Computed values

Q: What does PET-OMAD-S (machine-learned potential) give for monoclinic gallium(III) sulfide (Cc, No. 9)?
A: The bulk modulus is 32 GPa.
In the lab, it shows a bulk modulus of 47 GPa (powder, high-pressure X-ray diffraction).